Calculated properties

When wurtzite Si0.5Ge0.5 in P6_3mc is calculated with PW91, the longitudinal speed of sound in a polycrystal is 6.198 km/s, the transverse speed of sound in a polycrystal is 3.760 km/s and the elastic Debye temperature is 440.8 K.
We ran HSE06 on a sheet of Mo2SeTe3 (-0.5% uniaxial strain along a shortest lattice vector) and found that its calculated band gap is 1.7 eV.
When In4Te2SeS in P3m1 (under biaxial strain of -4.5% in the (0001) plane, other dimensions fixed) is calculated with LDA, the calculated band gap is 0.3 eV.
When unstrained BaSiN2 (Cmce) is measured, the volume is 15.09 Å³/atom (150 K, diffraction). We ran PBE on BaSiN2 in Cmce (uniaxial [010] strain of -1%) and found that its volume is 16 Å³/atom.
When ThCu2Sn2 in P4/nmm (+1% biaxial strain in the (001) plane) is calculated with r²SCAN+SOC, the calculated band gap is 0.0 eV.
When ordered Hf0.5Zr0.5O2 in P-4m2 (+1.6% (001) biaxial strain) is calculated with HSE06@PBE, the calculated band gap is 6.0 eV.
When GeTiO4 in F-43m is calculated with PBEsol, the formation energy is -2.3 eV/atom.
When lead zirconium oxide (PbZrO3) in P4mm (keeping the PbTiO3 lattice) is calculated with r²SCAN, the mean distance to the nearest neighbour is 2.074 Å and the mean distance from the Zr site to its 5 nearest neighbours is 1.992 Å.